At the HSE06+D3 level, CClF3 (chlorotrifluoromethane) (Cmc21, orthorhombic) (pressurized to 1.5 GPa) shows a computed band gap E_g of 8.78 eV. Experiment gives Ag2CdSiS4 (Pmn21) a band gap of 2.56 eV (powder, diffuse reflectance). At the LC-ωPBE level, Ag2CdSiS4 (I-42m) shows a computed band gap E_g of 7.18 eV. Experiment gives unstrained SiC (15R, R3m) an electron mass of 1 m_e. According to BLYP, 15R-SiC (R3m) (+2.25% shear strain between [11-20] and [1-100]) has a CBM effective mass of 0.37 m_0. At the DFT (LDA) level, Hf2Co6C (Fm-3m, cubic) (spin-polarized, FM) (remark: doubtful: it includes the strain energy of another functional's geometry) shows an E_f of -0.47 eV per atom. According to SevenNet-0 (machine-learned potential), SrBa2As2 (P-3m1, trigonal) has an elastic tensor component C11 of 28.69 GPa, an elastic tensor component C12 of 23.17 GPa, an elastic tensor component C13 of 21.37 GPa, an elastic tensor component C33 of 25.95 GPa and an elastic tensor component C44 of 12.43 GPa. At the DFT (PBEsol) level, HfTiCu (P4/nmm, tetragonal) (+1.5% (110) biaxial strain, out-of-plane dimension fixed) shows an electronic density of states near the Fermi level (within about 0.2 eV) of 0.617 states/eV per atom, an E_strain of 6.292 meV/atom and a direction-averaged in-plane stress σ_ip (positive for tension) of 4.130 GPa. According to MGGAC, TiNi4Au (F-43m) (at 10 GPa) has a computed band gap E_g of 0.00 eV. At the DFT (r2SCAN) level, Zr4Pd5In (P4/mmm, tetragonal) shows an E_f of -0.61 eV per atom. At the PET-OMat-S (machine-learned potential) level, Ca2CuGa3Al4 (P-4m2, tetragonal) shows an elastic tensor component C44 of 22.23 GPa, a VRH Poisson's ratio of 0.298, a longitudinal wave velocity of the polycrystalline aggregate of 4.992 km s⁻¹, a transverse elastic wave velocity in the polycrystal of 2.677 km s⁻¹ and a Θ_D (elastic) of 329.6 K. According to PET-MAD-S 1.6 (machine-learned potential), NbSn3S5Se3 (Cm, monoclinic) (pressurized to 2 GPa) has a volume per atom of 23.8 Å3/atom. According to HISS, C4H7I2NS2 (Cc, monoclinic) (pressurized to 2.5 GPa) (remark: doubtful) has a CBM effective mass of 8.14 m_0. According to WC, RuPb2 (P4/mmm, tetragonal) has an electronic density of states near the Fermi level (within about 0.2 eV) of 0.603 states/eV per atom and a mean carrier speed at the Fermi energy of 4.045 10⁵ m/s.